Simulation summary

Crystal & Symmetry & System & Functional & Remark & Atomic volume [Å3/atom] & experiment \\
\hline
Co2Ge3Zr & I4/mmm & - & DFT (PBEsol) & - & 15 & - \\
CuLi14MnO9 & P3 & (0001) biaxial strain, ε = +1% & r2SCAN meta-GGA & - & 9 & - \\
Fe4MgTi & F-43m & -0.5% strain applied along the [111] axis & SevenNet-0 (machine-learned potential) & - & 13 & - \\
Cu3Ga8Ir & Pm-3m & - & r2SCAN meta-GGA & - & 16 & - \\
CGe2Ni2Y2 & C2/m & - & DFT (PBEsol) & - & 16 & - \\
C2GeSi4 & R3m & (0001) biaxial strain, ε = +1% & PET-OMAD-S (machine-learned potential) & - & 14 & - \\
Ag2LaPb2 & I4/mmm & - & PET-OMat-S (machine-learned potential) & - & 27 & - \\
AlBrI2 & P-1 & at 2 GPa & rev-vdW-DF2 & - & 33 & - \\
FeCo3Ni3 & R3m & - & EAM (force field) & - & 11 & - \\
InPd5Zr & P4/mmm & - & DFT-LDA & - & 17 & - \\
Ca3O6Ta & C2/m & (100) biaxial strain, ε = +1.5% & AM05 & - & 14 & - \\
MnO6WZn2 & P1 & parallel spin alignment & BLYP & - & 12 & - \\
CoFe2Mn3 & P2/m & (010) biaxial strain, ε = -1% & MEAM (force field) & - & 12 & - \\
In3IrNb3Pd & P-6 & - & DFT (PBEsol) & - & 18 & - \\
rosiaite-type lead metaantimonate & - & (0001) biaxial strain, ε = -1.5% & DFT (PBEsol) & - & 15 & unstrained PbSb2O6 (P-31m): volume = 14.49 Å³/atom (diffraction) \\
AlTa5 & C2/m & at p = 9 GPa & r2SCAN meta-GGA & - & 17 & - \\
Pd4Ni & I4/mmm & - & DFT-LDA & - & 13 & - \\
Hf4Se5TaTe5 & P3m1 & - & r²SCAN+rVV10 & - & 27 & - \\
Cl3Cs2F2Zn & Amm2 & - & DFT (PBEsol) & - & 26 & - \\
Cd3Ti5 & Cmmm & - & DFT (PBEsol) & - & 18 & - \\
Nb2V2Pt & Cm & - & DFT (PBEsol) & - & 15 & - \\
BaNiP4Pd & I-4m2 & -1.5% strain applied along the [100] axis & r²SCAN+rVV10 & - & 19 & - \\
B2 AlPd & Pm-3m & (001) biaxial strain, ε = +1.6% & DFT-LDA & doubtful: the k-mesh, or the interpolation on it, may be too coarse & 14 & - \\
Co3CuMoTa & R3m & - & r2SCAN meta-GGA & - & 13 & - \\
Ag2Pd5S & I4mm & - & vdW-DF-C09 & - & 16 & - \\
TiAg2Al & P4/mmm & - & HSE12 & - & 17 & - \\
AsIn3Sb2 & Cm & +0.8% strain applied along the [010] axis & DFT (PBEsol) & - & 25 & - \\
NaFeF3 & Cmcm & - & DFT-LDA & - & 11 & volume = 11.95 Å³/atom (300 K, diffraction) \\
BaGe4O6Sr & Amm2 & - & SevenNet-l3i5 (machine-learned potential) & - & 18 & - \\
Co2LiZr2 & Immm & - & PET-OMat-S (machine-learned potential) & - & 16 & - \\
TaNbC2 & P-3m1 & at 16 GPa & r2SCAN meta-GGA & - & 12 & - \\
Al5Rh4Ta & P4/mmm & - & DFT-LDA & - & 13 & - \\